Lu2PtCoC2 (Pmmm); PBEsol; volume: 14.7 Å^3/atom
zincblende GaN; LDA; average high-frequency dielectric constant: 5.891; vs observed: electronic permittivity = 5.35 (zinc blende, single crystal, 300 K)
YInB2N4 (Cm); r2SCAN; volume: 12.4 Å^3/atom
Sb2Te3 (R-3m), +4.5% uniaxial strain along [11-20]; PBE+D3; energy difference ΔE with respect to the unstrained lattice: 10.55 meV atom⁻¹; σ (uniaxial, tension positive): 2.260 GPa
Li3NbO4 (Pnma); PBEsol; calculated band-gap energy: 5.15 eV
Cd2SeTe (P3m1), -2% uniaxial strain along [1-100]; TPSS; calculated band-gap energy: 0.40 eV
Nd2NiO4 (I4/mmm), -2% biaxial strain in the (110) plane; LAK; largest atomic spin magnetic moment: 2.654 Bohr magnetons; vs observed: Nd2NiO4 (P42/ncm): ordered moment = 3.2 μB (for Nd, at 1.5 K, by neutron diffraction, on a polycrystal)
CsAuAgCl3 (Ama2), +2.4% biaxial strain in the (001) plane; PBE; directional harmonic mean hole mass ⟨1/mh*⟩⁻¹: 3.667 m_e; energy difference ΔE with respect to the unstrained lattice: 1.294 meV atom⁻¹; mean biaxial stress (tension positive): 0.232 GPa
Co6TiSiGe5 (P6mm), -0.75% uniaxial strain along [0001]; LDA; net magnetic moment μ: 0.00 μB/atom
ScGaAl2N4 (P-42m), +2.25% shear strain between [001] and [100]; GW (G0W0@PBE); calculated direct band gap: 4.509 eV
Ge2Si (Imm2); LAK; calculated band-gap energy: 1.07 eV
SnF2 (P41212), +1.6% uniaxial strain along [100]; PBE; energy difference ΔE with respect to the unstrained lattice: 0.137 meV atom⁻¹; σ (uniaxial, tension positive): 0.147 GPa